O (Cmcm), initially P$\bar{1}$ by r2SCAN+D3(BJ) => volume 11.6 Å3/atom
Cu$_2$La$_3$O$_7$ (I4/mmm) by CHGNet 0.3.0 (machine-learned potential) => volume 12.8 Å3/atom
VTiHf$_2$O$_8$ (Pmm2), +0.8% [010] uniaxial strain by r²SCAN => average DOS within approximately ±0.4 eV of the Fermi level 0.130 states/eV per atom, spin polarisation near the Fermi level 99.23 %, maximum local spin moment 1.033 μB, energy difference ΔE with respect to the unstrained lattice 0.651 meV per atom, axial stress under uniaxial loading (tensile positive) 2.248 GPa
tetragonal Au2CuPbTe4 (No. 121) by PBEsol => formation enthalpy -0.02 eV atom⁻¹
MgTa2O6 (P42/mnm), -1.5% uniaxial strain along [110] by PBEsol => volume 11.3 Å3/atom [observed: unstrained MgTa2O6 (P42/mnm): volume 11.38 Å³/atom (diffraction)]
hexagonal WC by HSE06 => average DOS within approximately ±0.2 eV of the Fermi level 0.088 states/eV per atom, Hill shear modulus 323.0 GPa, isotropic Young's modulus in the Voigt–Reuss–Hill (VRH) scheme 773.6 GPa, elastic stiffness coefficient c$_{11}$ 789.6 GPa, elastic stiffness coefficient c$_{12}$ 249.0 GPa, elastic stiffness coefficient c$_{13}$ 176.9 GPa [observed: shear modulus 274 GPa (δ-WC, hexagonal), Young's modulus 708.04 GPa (ceramic, hot-pressed), C11 720 GPa (single crystal, ultrasonic pulse-echo), C12 254 GPa (single crystal), C13 267 GPa (single crystal)]
FeCa$_2$O$_3$Cl (P4/nmm), (001) biaxial strain, ε = +2% by PBEsol => average DOS within approximately ±0.4 eV of the Fermi level 0.383 states/eV per atom, spin polarisation near the Fermi level -68.35 %, maximum local spin moment 3.430 μB, energy difference ΔE with respect to the unstrained lattice 6.272 meV per atom, ⟨σ$_∥$⟩ (tension positive) 3.935 GPa [observed: unstrained FeCa2O3Cl (P4/nmm): ordered moment 3.89 μB (for Fe, 4 K, neutron powder diffraction)]
SnSc$_2$N$_3$ (P$\bar{3}$m1) by AM05 => average DOS within approximately ±0.2 eV of the Fermi level 0.232 states/eV per atom
Sn$_2$PdNiSr (P4/nmm) by PET-OMat-S (machine-learned potential) => formation enthalpy -0.56 eV atom⁻¹
Ti$_2$ZrBa$_3$O$_9$ (Cmmm), P = 6 GPa by LAK => calculated energy gap 2.62 eV
Mg3Y3PtCu2 (P-62m) by SevenNet-l3i5 (machine-learned potential) => formation enthalpy -0.47 eV atom⁻¹
PtRu$_5$Nb$_4$ (C2/m) by r2SCAN+rVV10 => formation enthalpy -0.35 eV atom⁻¹
Sn$_4$Ni$_2$Co (R$\bar{3}$m) by PBEsol => volume 17.9 Å3/atom
Zn$_2$Mg$_2$HgSeTe$_4$ (Cm), (010) biaxial strain, ε = +2% by r²SCAN => calculated energy gap 0.56 eV
Ni$_3$CoCa$_2$P$_4$ (P$\bar{4}$m2) by r²SCAN => calculated energy gap 0.00 eV
UGa3 (Pm-3m) by r²SCAN => volume 19.3 Å3/atom [observed: volume 19.16 Å³/atom (diffraction)]
TiScPbBaO$_6$ (F$\bar{4}$3m) by SevenNet-l3i5 (machine-learned potential) => formation enthalpy -2.57 eV atom⁻¹
BiSr$_4$Br$_5$ (C2/m) by PBEsol => lowest q = 0 optical phonon frequency ν$_{opt}$ (minus sign if imaginary) 26.18 cm-1
AgY3As2Te2 (P-4m2) by optPBE-vdW => hole conductivity effective mass (directional harmonic mean) 0.880 m_0
tetragonal Mo$_5$Si$_3$, P = 6 GPa by r²SCAN => volume 13.9 Å3/atom [observed: Mo5Si3 (I4/mcm) at ambient pressure: volume 14.17 Å³/atom (diffraction)]
Sc4GaC2Bi (P-6m2), on the lattice of Sc4GaC2Sb by r2SCAN+rVV10 => average DOS within approximately ±0.2 eV of the Fermi level 0.256 states/eV per atom
Al$_3$CoNi$_2$ (P3m1) by r²SCAN => transverse elastic wave velocity in the polycrystal 3.466 km s⁻¹, Debye temperature from elastic wave velocities 495.0 K
SnPb$_2$SrTe$_3$S (Pm) by LDA => calculated energy gap 0.72 eV
TiO2(B) (C2/m) by MS0 => calculated energy gap 3.31 eV [observed: band gap 3.0 eV (TiO2 (B), n-type)]
HgBe$_2$CdS$_4$ (I$\bar{4}$2m) by r²SCAN => volume 19.5 Å3/atom
YKCs$_2$Br$_6$ (Fm$\bar{3}$m), (001) biaxial strain, ε = +3.6% by PBEsol (remark: doubtful) => hole conductivity effective mass (directional harmonic mean) 1.860 m_0
Pb$_3$CdSSe$_3$ (Amm2), Pm-ordered by SevenNet-l3i5 (machine-learned potential) => volume 27.9 Å3/atom
MnNaKCl$_6$ (C2), ↑↑↓ by HSE06 => magnetization M 0.11 μB/atom
Ag$_3$Cl$_5$ (C2/m), +3% [010] uniaxial strain by r²SCAN => length of lattice vector a 11.19 angstrom, cell length b 6.284 angstrom, c-axis length 7.896 angstrom, density 4.190 g/cm^3, average distance from each atom to its closest neighbor 2.456 angstrom, minimum distance from Ag to its nearest neighbors 2.447 angstrom
Ta3In2Te6 (R32) by HSE06 => average DOS within approximately ±0.4 eV of the Fermi level 0.342 states/eV per atom
Co$_5$WTa$_2$ (Pmmm), P = 12 GPa by r²SCAN => length of lattice vector a 3.570 angstrom, cell length b 3.601 angstrom, c-axis length 7.495 angstrom, density 14.48 g/cm^3, average distance from each atom to its closest neighbor 2.513 angstrom, minimum distance from Co to its nearest neighbors 2.492 angstrom
InPbSb (P63mc), +3% biaxial strain in the (0001) plane by AM05 (remark: doubtful) => average DOS within approximately ±0.2 eV of the Fermi level 0.444 states/eV per atom